At the GGA-PBE level, cubic tripotassium antimonide (at p = 2 GPa) shows a frequency of the lowest Γ-point optical mode (negative values denote imaginary frequencies) of 75.55 cm^-1.
At the LAK level, LaPd3B (space group Pm-3m) (at 16 GPa) shows a DOS within ~0.2 eV of EF of 0.825 states/eV per atom.
According to PBE+D3(BJ), trigonal Bi2Se (space group P-3m1) ([11-20] axis strained uniaxially by +2.4%) has an average Poisson strain of -0.827 %.
At the DFT-LDA level, trigonal ordered Mg0.25Zn0.75O (space group P3m1) ([1-100] axis strained uniaxially by -1.6%) shows a calculated Eg^dir of 1.181 eV. When Mg0.25Zn0.75O (alloy, P63mc) is measured, the band gap is 3.83 eV (film, optical absorption).
At the MACE-MPA-0 (machine-learned potential) level, In2GaAlN4 (space group P3m1) shows a mean atomic volume of 13.5 A^3/atom.
According to DFT-LDA, tetragonal PbSrSn2O6 (space group P4/mmm) has a mean atomic volume of 13.1 A^3/atom.
At the HSE06@PBE level, WMoSe4 (space group C2/m) shows a calculated Eg of 1.23 eV. Measurements on Mo0.5W0.5Se2 (monolayer, P63/mmc) find an optical gap of 1.65 eV (monolayer, 12 K, photoluminescence).
According to GGA-PBEsol, cubic KLaHfNbO6 (space group F-43m) has a mean atomic volume of 13.3 A^3/atom.
At the PBE0@PBE level, monoclinic SnPS3 (space group P21/c) ((001) biaxial strain, ε = +1.5%) shows a calculated Eg of 3.21 eV.
According to GGA-PBE, orthorhombic ordered Sc0.25In0.375Al0.375N (space group Cmm2) has an electron effective mass m* of 0.25 m_0.
At the PBE0@PBE level, a sheet of InGaSe2 (+2.25% biaxial strain in its plane) (remark: doubtful) shows an E_vac − E_CBM of 4.19 eV.
At the WC level, an isolated sheet of ordered W0.5Mo0.5Te2 shows a calculated Eg of 1.18 eV.
At the GGA-PBEsol level, monoclinic WMo5N6 (space group C2/m) shows a DOS within ~0.4 eV of EF of 0.460 states/eV per atom.
At the MACE-MPA-0 (machine-learned potential) level, trigonal ordered Ge0.625Si0.375 (space group P3m1) (at p = 0.5 GPa) shows a mean atomic volume of 22.1 A^3/atom.
According to PBEsol+D3(BJ), orthorhombic BaCl2 (barium dichloride) (space group Pnma) ((100) biaxial strain, ε = -2.25%) has a hole effective mass mh* harmonically averaged over directions of 1.191 m_0, a strain energy per atom of 6.724 meV atom⁻¹ and a ⟨σ∥⟩ (tension positive) of -1.573 GPa.
According to GGA-PBEsol, orthorhombic RuW2NbO8 (space group Cmmm) has a unit-cell parameter a of 6.860 Å, a unit-cell parameter b of 6.908 Å, a unit-cell parameter c of 5.581 Å, a D_calc of 8.661 g/cm3, an average nearest-neighbor distance ⟨dNN⟩ of 1.974 Å and a shortest O nearest-neighbour distance of 1.944 Å.